First-principles data

## Fe₂O₉RuSr₃ in P-3m1, no. 164
DFT (r2SCAN) results
E_form: -2.25 eV/atom

## Fe2Li6CuAg in Cm
DFT-PBEsol results
magnetic moment: 0.46 μB per atom

## Cu4NiSi2S7 in C2, at 6 GPa
hybrid DFT (HSE06) results
magnetic moment: 0.14 μB per atom

## MoNbSe₂Te₂ in P3m1, no. 156
r2SCAN+rVV10 results
electronic DOS in a window of about ±0.2 eV centered on the Fermi energy: 0.536 states/eV per atom

## Hf₅Mo₄ in P-3m1, no. 164
PET-OMat-S (machine-learned potential) results
stiffness matrix element C44: 38.37 GPa
νH: 0.380
polycrystalline P-wave velocity: 3.854 km s⁻¹
polycrystalline shear wave velocity: 1.698 km s⁻¹
θD^el: 214.0 K

## WOCl₂ (tungsten oxydichloride) in C2/m, no. 12
r2SCAN+rVV10 results
cell volume per atom: 18.9 A^3/atom

## HfO₆Pb₂Sr in F-43m, no. 216
DFT-PBEsol results
remark: doubtful
direction-averaged hole mass mh (harmonic mean): 1.437 m0

## Fe₂Ga in P-3m1, no. 164
DFT-PBEsol results
polycrystalline P-wave velocity: 5.542 km s⁻¹
polycrystalline shear wave velocity: 2.700 km s⁻¹
θD^el: 396.0 K

## BiMoN₃ in Ama2, no. 40
DFT (r2SCAN) results
remark: doubtful: two programs disagree under PBEsol
n(589 nm): 4.130

## AgLa₄Ni₈PtSb₆ in I-42m, no. 121
BEEF-vdW results
remark: doubtful: it includes the strain energy of another functional's geometry
E_form: -0.64 eV/atom

## AgCuHgSnTe₄ in I-4, no. 82, +2.25% isotropic strain within the (001) plane
DFT (r2SCAN) results
cell volume per atom: 32.9 A^3/atom

## Ge₃NiPt₂Ti₂Zr in P1, no. 1, P1-type order, 56% pairs of dissimilar atoms
M06-2X results
calculated E_gap: 2.94 eV

## P₆PdSr in C2/m, no. 12
sX-LDA results
calculated smallest direct gap: 0.498 eV

## NaSrHfNbO6 in F-43m
HSE06@PBE results
calculated E_gap: 4.42 eV

## A-type yttrium oxide in P-3m1, no. 164, -1% [11-20] uniaxial strain
hybrid DFT (HSE06) results
mean transverse strain ε_trans: 0.472 %

## Kr (krypton) in Fm-3m, no. 225, +2% isotropic strain within the (111) plane
DFT (LDA) results
effective mass of electrons: 0.52 m0
expt.: unstrained Kr (solid, Fm-3m): electron mass 0.5 m_e (from Wannier series of methyl iodide impurity, impurity absorption spectra)

## Ta₂W₅ in C2/m, no. 12
CHGNet 0.3.0 (machine-learned potential) results
cell volume per atom: 16.7 A^3/atom

## La₂NiO₆Sn in P4/mmm, no. 123, pressure: 4.5 GPa
DFT (r2SCAN) results
magnetic moment: 0.20 μB per atom

## RhAu in I41/amd
optPBE-vdW results
magnetic moment: 0.47 μB per atom

## BiBr₂Ca₈PTe₄ in C222, no. 21
DFT-PBEsol results
calculated E_gap: 0.55 eV

## Ru₄Ti₅W in P4/mmm, no. 123
MACE-MPA-0 (machine-learned potential) results
Hill shear modulus: 95.96 GPa
polycrystalline Young's modulus (Hill): 250.4 GPa
stiffness matrix element C11: 380.9 GPa
stiffness matrix element C12: 131.7 GPa
stiffness matrix element C13: 123.6 GPa
stiffness matrix element C33: 401.8 GPa

## Y5P4S in Immm
DFT-PBEsol results
bulk modulus B0: 94 GPa

## Ta₂O₅ (tantalum pentoxide) in C2/m, no. 12
DD-r2SCANH results
remark: doubtful: a label or description may not fit the structure that was computed
calculated smallest direct gap: 5.913 eV
expt.: Ta2O5 (Amm2): band gap 4.0 eV (powder, diffuse reflectance)

## Ni12InSi3 in P4/mmm
SevenNet-0 (machine-learned potential) results
cell volume per atom: 11.3 A^3/atom

## Hf4AuHgC2 in P-6m2
hybrid DFT (HSE06) results
calculated E_gap: 0.00 eV

## CoPt₂Si₄Ti₂ in P-3m1, no. 164
MACE-MPA-0 (machine-learned potential) results
E_form: -0.62 eV/atom

## C15 HfW2 in Fd-3m, on the lattice of TaW2
PET-MAD-S 1.6 (machine-learned potential) results
Hill shear modulus: 111.1 GPa
polycrystalline Young's modulus (Hill): 286.4 GPa
stiffness matrix element C11: 343.9 GPa
stiffness matrix element C12: 168.2 GPa
stiffness matrix element C44: 129.9 GPa
νH: 0.289

## C₂₈H₂₆Sn₂ in P-1, no. 2
rVV10 results
remark: doubtful
direction-averaged hole mass mh (harmonic mean): 2.887 m0

## AgHF2 in P63/mmc, +0.8% biaxial strain in the (0001) plane
MS1 results
effective mass of electrons: 0.58 m0

## N₃V₂W in P3, no. 143, -1% isotropic strain within the (0001) plane
DFT (r2SCAN) results
cell volume per atom: 9.7 A^3/atom

## Ag₂CaCl₄ in C2/m, no. 12
DFT (r2SCAN) results
density: 3.648 g/cm3
⟨dNN⟩: 2.557 Å
a-axis length: 12.09 Å
unit cell dimension b: 4.199 Å
c-axis length: 7.337 Å
∠(a, c) of the conventional cell: 103.7 degrees

## Bi₃O₂S₄Sb in Cm, no. 8, pressure: 3 GPa
sX-LDA results
calculated E_gap: 1.44 eV